HSEsol+SOC gives the (001) surface of ScBi3S6 (space group P21/m) (11.0 Å film) a calculated bandgap energy of 1.38 eV.
HSE06 predicts that orthorhombic Mg₁₂Ag₂AlGa (space group Cmmm, no. 65) has a calculated bandgap energy of 0.00 eV.
optB86b-vdW gives monoclinic TiNb₂SiGe₅ (space group C2, no. 5) a calculated bandgap energy of 0.00 eV.
PBEsol gives the orthorhombic LaFe₂C₂(010) surface (space group Fddd, no. 70) (6.4 Å thin film) a calculated bandgap energy of 0.00 eV.
HSE12 predicts that orthorhombic PbCd₄Te₅ (space group Imm2, no. 44) has a calculated bandgap energy of 2.02 eV.
HSE06 predicts that monoclinic Cu₂CdGeSeTe₃ (space group Cm, no. 8) has a calculated bandgap energy of 0.76 eV.
PBEsol predicts that the orthorhombic AgSn₅(010) surface (space group Cmmm, no. 65) (7.3 Å thin film) has a calculated bandgap energy of 0.00 eV.
HSE12 gives the (100) surface of Pt6Ni5Al (space group C2/m) (12.9 Å film) a calculated bandgap energy of 0.00 eV.
HSE06 predicts that the tetragonal ZrTi₃N₄(100) surface (space group I4/mmm, no. 139) (8.6 Å thin film) has a calculated bandgap energy of 0.00 eV.
HSE06 gives the (001) surface of Pt7Ag5 (space group C2/m) (6.9 Å film) a calculated bandgap energy of 0.00 eV.
HSE06 predicts that rhombohedral La₂ZnVO₆ (space group R3̄, no. 148) has a calculated bandgap energy of 2.77 eV.
HSE06 gives a thin (100)-oriented layer of Rb₂PBr₅ (thickness t ≈ 12 Å (ordered-cell indices)) a calculated bandgap energy of 3.01 eV.
HSE06 gives the orthorhombic La₃Pd₃Ge(010) surface (space group Imm2, no. 44) (4.3 Å thin film) a calculated bandgap energy of 0.00 eV.
HSE12 gives the cubic ZrPt₃(111) surface (9.2 Å thin film) a calculated bandgap energy of 0.00 eV.
PBEsol predicts that tetragonal VWFe₂ (space group P4/mmm, no. 123) has a calculated bandgap energy of 0.00 eV.
PBEsol predicts that the (100) surface of Li2ZrO3 (space group Cmmm) (4.2 Å film) has a calculated bandgap energy of 4.40 eV. As measured, bulk Li2ZrO3 (C2/c) has a smallest direct gap of 5.5 eV (powder, UV-vis diffuse reflectance).